DFT results

Calculations on ScPdSi in Pnma with GGA-PBEsol yield a bulk modulus B0 of 138 GPa.
With GGA-PBEsol, we obtain for tetragonal Zr₂RuIn in P4/mmm (at 4 GPa) (remark: without LO-TO splitting) a highest-frequency Γ mode without LO–TO splitting of 217 cm^-1.
With GGA-PBEsol, we obtain for tetragonal Sc₂ZrZn₃ in P4/mmm a mean density of states in a window of roughly ±0.2 eV centred on EF of 0.933 states/eV per atom, a Voigt–Reuss–Hill shear modulus of 46.17 GPa, a VRH Young's modulus of 118.9 GPa, an elastic tensor component C11 of 122.9 GPa, an elastic tensor component C12 of 77.57 GPa and an elastic tensor component C13 of 78.84 GPa.
With HSE, we obtain for tetragonal K₂Na₂Cd₄Bi₃As in I4mm (remark: doubtful: it includes the strain energy of another functional's geometry) a formation energy referenced to the P4mm phases of KNaCd₂Bi₂ and KNaCd₂As₂ of 14.22 meV per atom.
With GGA-PBEsol, we obtain for monoclinic Gd₃RbTl₂S₆ in C2/m a volume per atom of 26.0 Å^3/atom.
With HISS+SOC, we obtain for orthorhombic TaMoN₂ in Pmm2 a volume per atom of 10.2 Å^3/atom.
With GGA-PBEsol, we obtain for cubic Sr₃AlO in Pm-3m a volume per atom of 26.7 Å^3/atom.
With GGA-PBEsol, we obtain for Co2NiZnN in P4/mmm a volume per atom of 10.0 Å^3/atom.
Calculations on MgO (-0.8% uniaxial strain along [110]) with GGA-PBEsol yield a volume per atom of 9.3 Å^3/atom. As measured, unstrained MgO (Fm-3m) has a volume of 9.35 Å³/atom (300 K, diffraction).
With HSE06+BSE, we obtain for orthorhombic CdBe₃S₃Se in Pmm2 a BSE refractive index at 589 nm of 2.520.
Calculations on trigonal GeGaSbSe in P3m1 with r²SCAN+D3(BJ) yield a hole effective mass mh* harmonically averaged over directions of 0.244 m₀.
With GGA-PBEsol, we obtain for monoclinic Zr₃Ti₂NbN₆ in C2/m a volume per atom of 10.8 Å^3/atom.
Calculations on orthorhombic TiO₂ in Pmn2₁ (on the lattice of HfO2) with r²SCAN yield an average nearest-neighbour interatomic distance of 1.913 angstrom and an average Ti-site bond length (7 nearest neighbors) of 2.183 angstrom.
With r²SCAN, we obtain for tetragonal ordered Mg₀.₅Zn₀.₅O in P4/mmm (1 + 1 superlattice) a density of 5.300 g/cm^3, an average nearest-neighbour interatomic distance of 2.117 angstrom, an a of 3.001 angstrom, a c of 4.234 angstrom, a Mg–neighbour distance averaged over the 6 closest atoms of 2.120 angstrom and a Zn–neighbour distance averaged over the 6 closest atoms of 2.120 angstrom.
With GGA-PBEsol, we obtain for AuGaTe2 in I-42d (+2.4% uniaxial strain along [110]) an a of 6.283 angstrom, a c of 12.05 angstrom, a density of 7.287 g/cm^3, an average nearest-neighbour interatomic distance of 2.665 angstrom, a d_min(Ga–first shell) of 2.652 angstrom and a maximum first-shell bond length around gallium of 2.666 angstrom.
With GGA-PBEsol, we obtain for Ba3AsCl3 in Pm-3m (remark: without LO-TO splitting) a highest-frequency Γ mode without LO–TO splitting of 133 cm^-1.
Calculations on hexagonal SrPdAg₄ in P-6m2 with optB88-vdW (remark: doubtful: it includes the strain energy of another functional's geometry) yield a ΔEf of -0.32 eV per atom.
With PET-OMat-S (machine-learned potential), we obtain for Ti3TaRu4 in P4/mmm a volume per atom of 15.0 Å^3/atom.
With r²SCAN, we obtain for rhombohedral BaBiO₃ (+1.5% biaxial strain in the (11-20) plane) (remark: doubtful: the cells may differ in a second way, such as a distortion that only some of them made, so their differences needn't come from the stated change; without LO-TO splitting) a highest-frequency Γ mode without LO–TO splitting of 510 cm^-1. When unstrained BaBiO3 (monoclinic distorted perovskite, C2/m) is measured, the highest zone-centre phonon is 570 cm⁻¹ (Raman scattering).
With HSE, we obtain for tetragonal Sr₂Ag₂SeTeF₂ in P4mm a ΔEf of -2.14 eV per atom.
With r²SCAN, we obtain for trigonal HfNb₃C₂P₂ in P3m1 (remark: without LO-TO splitting) a highest-frequency Γ mode without LO–TO splitting of 596 cm^-1.
With GGA-PBEsol, we obtain for tetragonal YBiV₂O₈ in I-4m2 a ΔEf of -2.58 eV per atom.
With GGA-PBEsol, we obtain for tetragonal La₂RhGa in P4/mmm a lowest optical-branch frequency at the BZ center (negative for an imaginary mode) of 54.42 cm^-1.
With DFT-LDA, we obtain for tetragonal Hf₂Ir in I4/mmm a mean density of states in a window of roughly ±0.2 eV centred on EF of 0.636 states/eV per atom and a mean Fermi speed of 3.975 10⁵ m/s.